Calculated properties

Compound & Symmetry & System & Theory & Result & observed \\
\hline
Ba2In2O5 & I-42m & - & WC & calculated band gap 1.4 eV & Ba2In2O5 (Ima2): optical gap = 2.94 eV (at an unstated temperature, by diffuse reflectance spectroscopy, on a polycrystal) \\
intermetallic NbCuNi₆ & Cmmm & (001) plane strained biaxially by -1% & r2SCAN & density of states within about 0.2 eV of the Fermi level 0.997 states/eV per atom; energy relative to the unstrained cell 2.436 meV/atom; mean in-plane stress, positive in tension -3.619 GPa & - \\
delafossite CuScO₂ & R3̄m & ε_[0001] = -2.4%, uniaxial & PBEsol & lowest optical phonon at the zone centre (negative if imaginary) 127.7 cm⁻¹; mean lattice thermal conductivity at 300 K 10.89 W/(m K); lattice thermal conductivity across the c axis at 300 K 11.98 W/(m K); mean lattice thermal conductivity at 300 K with a single isotope of each element 10.97 W/(m K) & - \\
M'-type yttrium orthotantalate & - & (100) plane strained biaxially by -1% & PBEsol & volume 12 Å³/atom & unstrained YTaO4 (P2/c): volume = 12.22 Å³/atom (diffraction) \\